According to DFT (r2SCAN), the (100) surface of AlGa2N3 (Imm2) (6.3 Å film) has an IP of 5.93 eV. At the mBJ level, SnSi3CGe3 (P1) shows a theoretical maximum gap around the Fermi energy of 0.308 eV and a theoretical energy gap between occupied and unoccupied states of 0.308 eV. According to MACE-MPA-0 (machine-learned potential), PbGeTi₂O₆ (I4mm) has a volume per atom of 14.3 Å³ per atom. At the WC level, A-type gadolinium(III) oxide shows a magnetization M of 2.80 μ_B/atom. According to DFT-LDA, a (100)-oriented surface of Ga₃Al₂P₂As₃ (Imm2) (4.0 Å thick film) has an E_vac − E_CBM of 3.75 eV. At the DFT (PBEsol) level, a (112̄0)-oriented surface of InAlO₃ (R3c) (5.2 Å thick film) shows an IP of 6.48 eV. At the r²SCAN+D3(BJ)-ATM level, a 2D slab of BiSbS₃ (P2₁/m) (number of layers: 1) shows an E_vac − E_CBM of 5.02 eV. According to GFN1-xTB (tight binding), Nb₂W₂S₇Se (P3m1) (remark: doubtful: the average over energy may be far from the value at the Fermi level itself, and can even change the other way) has a density of states N(E) averaged over approximately EF ± 0.4 eV of 0.533 states/eV per atom. According to HSE06@PBE, MoSSe (P-6m2) has a theoretical maximum gap around the Fermi energy of 1.158 eV and a theoretical energy gap between occupied and unoccupied states of 1.158 eV. As measured, MoSSe (P3m1) has an optical gap of 1.68 eV (film, 1 layer, photoluminescence). At the rev-vdW-DF2 level, TaSTe (P-6m2) (remark: doubtful) shows a density of states N(E) averaged over approximately EF ± 0.4 eV of 0.819 states/eV per atom. At the DFT (PBEsol) level, the neutral point defect In_Cu in CuInSnO₄ (Imma) (28-site supercell) shows a density of states N(E) averaged over approximately EF ± 0.4 eV of 0.189 states/eV per atom, a spin polarisation near the Fermi level of -18.02 %, a total spin moment per cell of 0.754 Bohr magnetons and a largest local magnetic moment (spin contribution) of 0.336 Bohr magnetons. At the DFT (PBE) level, CsKSe₃ (Cmc2₁) (remark: doubtful) shows a static dielectric constant ε0 of 9.6. According to WC, a (112̄0)-oriented surface of BiPd (P6₃/mmc) (4.3 Å thick film) has a WF of 3.74 eV. At the DFT (PBE) level, a (001)-oriented surface of Ruddlesden-Popper barium orthoplumbate (20.1 Å thick film) shows an IP of 3.98 eV. At the DFT (r2SCAN) level, a (100)-oriented surface of WMoN (I4̄m2) (8.5 Å thick film) shows a theoretical band gap of 0.00 eV. At the PBE+D3(BJ) level, Al₄B₄N₄As₃P (P6̄m2) shows an E_form of -0.24 eV per atom. According to PET-OMAD-S (machine-learned potential), InTaS₂Se₂ (P2₁/c) (remark: without LO-TO splitting) has a top zone-centre optical mode of 341 cm-1. According to DFT (r2SCAN), Ni₂GeSi (P2₁) has a density of states N(E) averaged over approximately EF ± 0.2 eV of 0.332 states/eV per atom. According to optB86b-vdW, the (001) surface of GeSi2 (C2/m) (10.1 Å film, hydrogen-capped) has a theoretical band gap of 1.27 eV. According to optB86b-vdW, a slab cut parallel to the (001) plane of Zr₂Ag (thickness ~12 Å, Ti replacing the outermost Zr atoms) (remark: doubtful) has a density of states N(E) averaged over approximately EF ± 0.2 eV of 0.821 states/eV per atom and a spin polarisation near the Fermi level of 27.52 %. According to DFT (PBEsol), the point defect Al_Si in ScNbSi (Fmmm) (doped with 25% aluminum) has a density of states N(E) averaged over approximately EF ± 0.4 eV of 0.719 states/eV per atom. According to DFT (r2SCAN), a (0001)-oriented surface of Te (tellurium) (P3₁21) (8.0 Å thick film) has a mean nearest-neighbour (NN) spacing of 2.658 Å, a separation of the film's two opposite outermost atomic planes of 5.160 Å and a minimum interatomic distance of 2.658 Å. At the DFT-LDA level, the point defect Si_B in a sheet of BN (boron nitride) (doped with 25% silicon) shows a total spin moment per cell of 1 Bohr magnetons and a largest local magnetic moment (spin contribution) of 0.765 Bohr magnetons. According to DFT-LDA, a 2D slab of PbBr₂ (lead dibromide) (R3̄m) (number of layers: 1) has an E_vac − E_CBM of 4.61 eV. At the DFT (r2SCAN) level, Cd₄S₃O (Pm3̄m) (remark: doubtful: the cell and its end members may not have kept one structure) shows a mixing energy relative to CdO and CdS in the Fm3̄m structure of 137.3 meV per atom. According to DFT (PBE), the point defect Al_Zn in AuZnP₃ (C2/m) (doped with 25% aluminum) has a density of states N(E) averaged over approximately EF ± 0.4 eV of 0.264 states/eV per atom. At the DFT (r2SCAN) level, the neutral point defect v_Rb (4-fold site) in Rb₂SnO₂ (P2₁2₁2₁) (40-atom cell, chemical potentials of the pure elements) shows a formation energy of 2.76 eV. According to DFT (r2SCAN), a 2D slab of SnMgTiTe₄ (remark: doubtful) has a WF of 5.06 eV. At the DFT (PBE) level, the point defect C_N in willemite-II silicon nitride (doped with 3.12% carbon) (remark: doubtful) shows a total spin moment per cell of 1 Bohr magnetons and a largest local magnetic moment (spin contribution) of 0.372 Bohr magnetons. According to PET-MAD-S 1.6 (machine-learned potential), the (110) surface of V2N (I41/amd) (4.2 Å film) has a surface energy of 3.10 J/m^2. According to PET-OMAD-S (machine-learned potential), a (001)-oriented surface of ZrS (zirconium monosulfide) (P4/nmm) (21.4 Å thick film) has a surface energy of 0.28 J/m^2. At the PBE+D3(BJ) level, a 2D slab of TiSSe (P3m1) (layer count 3) shows a WF of 5.39 eV.